First-principles data

crystal  space group  system  theory  remark  result  experiment
GaTi4SiC2  P-6m2, hexagonal  point defect Hg_Ga, 1 out of 4  r2SCAN  -  cell parameter a 3.070 angstrom; unit cell dimension c 13.16 angstrom; mean dopant-site bond length (CN = 12) 2.972 angstrom; volume change per atom 1.247 %  -
SnGa4Sb2Se  I-42m, tetragonal  point defect S_Sb, 1 out of 8  r2SCAN  -  cell parameter a 6.051 angstrom; unit cell dimension c 12.08 angstrom; mean dopant-site bond length (CN = 4) 2.525 angstrom; volume change per atom -0.864 %  -
Pt3Au2  -  (0001) film, about 12 Å thick ({111} on the underlying cubic axes)  PBEsol  -  cell parameter a 2.796 angstrom; ⟨d_NN⟩ 2.796 angstrom  -
BiSn2Au  R-3m, rhombohedral  -  r2SCAN  -  cell parameter a 4.291 angstrom; unit cell dimension c 20.18 angstrom; theoretical density 9.958 g/cm³; ⟨d_NN⟩ 2.924 angstrom; shortest nearest-neighbor distance 2.844 angstrom  -
SnZnNbTi  Pmmm, orthorhombic  -  r2SCAN  -  cell parameter a 3.962 angstrom; unit-cell parameter b 4.055 angstrom; unit cell dimension c 4.307 angstrom  -
K2Te5  C2/m  As substituting for Te (4-fold site), 1 in 20  r2SCAN  -  cell parameter a 11.36 angstrom; unit-cell parameter b 8.905 angstrom; unit cell dimension c 5.829 angstrom; mean dopant-site bond length (CN = 4) 2.875 angstrom; volume change per atom -1.844 %  -
Ni6PtCo2Fe3  P3m1, trigonal  -  r2SCAN  -  cell parameter a 2.541 angstrom; unit cell dimension c 24.66 angstrom  -
Ge2Si9C  Cm, monoclinic  -  r2SCAN  -  cell parameter a 6.492 angstrom; unit-cell parameter b 11.24 angstrom; unit cell dimension c 6.490 angstrom  -
D022 VAl3  I4/mmm  Ga substituting for V, 1 in 9  r2SCAN  -  cell parameter a 3.788 angstrom; unit cell dimension c 8.181 angstrom; mean dopant-site bond length (CN = 12) 2.801 angstrom; volume change per atom 1.620 %  -
In7P6As  Imm2  Ge substituting for P (site 3 of 3), 1 in 12  r2SCAN  -  cell parameter a 4.215 angstrom; unit-cell parameter b 29.55 angstrom; unit cell dimension c 5.923 angstrom; mean dopant-site bond length (CN = 4) 2.601 angstrom; volume change per atom 0.861 %  -
Ba4AsSe2  Cmcm, orthorhombic  point defect Al_As, doped with 25% aluminum  r2SCAN  -  cell parameter a 4.680 angstrom; unit-cell parameter b 15.29 angstrom; unit cell dimension c 15.71 angstrom; mean dopant-site bond length (CN = 6) 3.550 angstrom; volume change per atom 2.207 %  -
trirutile-type Ta2MgO6  -  point defect Na_Mg, 1 out of 4  r2SCAN  -  cell parameter a 4.756 angstrom; unit cell dimension c 9.248 angstrom; mean dopant-site bond length (CN = 6) 2.231 angstrom; volume change per atom 1.980 %  -
Sc4RuAg  P4/mmm  -  r2SCAN  -  cell parameter a 3.246 angstrom; unit cell dimension c 11.87 angstrom  -
LuYGe2O7  C2, monoclinic  point defect S_O (site 3 of 4), 1 out of 21  HSE06  -  cell parameter a 7.043 angstrom; unit-cell parameter b 9.082 angstrom; unit cell dimension c 4.982 angstrom; mean dopant-site bond length (CN = 2) 2.222 angstrom; volume change per atom 1.914 %  -
RbC2O2  P-1, triclinic  point defect Si_C, 1 out of 12  r2SCAN  -  cell parameter a 4.167 angstrom; unit-cell parameter b 7.029 angstrom; unit cell dimension c 6.763 angstrom; average distance from the dopant site to its nearest neighbor 1.556 angstrom; volume change per atom 6.218 %  -
Ir5Rh3  Cmmm  -  r2SCAN  -  cell parameter a 7.653 angstrom; unit-cell parameter b 7.664 angstrom; unit cell dimension c 3.822 angstrom  -
BiSnFe2O6  R3, rhombohedral  -  r2SCAN  not the ground state  cell parameter a 5.451 angstrom; unit cell dimension c 14.25 angstrom  -
AlB2-type ScB2  -  point defect Ba_Sc, 1 out of 8  r2SCAN  -  cell parameter a 3.179 angstrom; unit cell dimension c 3.709 angstrom; mean dopant-site bond length (CN = 12) 2.750 angstrom; volume change per atom 7.636 %  -
WTa2  I4/mmm, tetragonal  -  r2SCAN  -  cell parameter a 3.243 angstrom; unit cell dimension c 9.825 angstrom; theoretical density 17.54 g/cm³; ⟨d_NN⟩ 2.783 angstrom; shortest nearest-neighbor distance 2.783 angstrom  -
CuAu-type IrNb  -  point defect Cd_Nb, 1 out of 16  r2SCAN  -  cell parameter a 2.868 angstrom; unit cell dimension c 3.858 angstrom; mean dopant-site bond length (CN = 12) 2.847 angstrom; volume change per atom 0.204 %  -
NbO  Pm-3m, cubic  point defect Ag_Nb, 1 out of 12  r2SCAN  -  cell parameter a 4.237 angstrom; mean dopant-site bond length (CN = 4) 2.255 angstrom; volume change per atom 1.390 %  -
Al6NP4As  Pm, monoclinic  -  r2SCAN  -  cell parameter a 6.512 angstrom; unit-cell parameter b 3.771 angstrom; unit cell dimension c 9.230 angstrom  -
gamma-Ti3O5  -  -  r2SCAN  -  cell parameter a 10.09 angstrom; unit-cell parameter b 5.029 angstrom; unit cell dimension c 7.199 angstrom; lattice angle β of the conventional cell 112.2 degrees  a = 10.115, b = 5.074, c = 7.182 Å (on the paper's own axes)
MoCs2Br6  Fm-3m, cubic  -  r2SCAN  -  cell parameter a 10.82 angstrom  a = 10.7 Å (cubic)